Computed values

compound, space group, method, elastic constant C33 [GPa], elastic constant C44 [GPa], elastic constant C66 [GPa], experiment
cubic CsPbCl3, No. 221, PBE+D3, 55.7, 5.2, 5.2, C44 5.04 GPa (by ultrasound)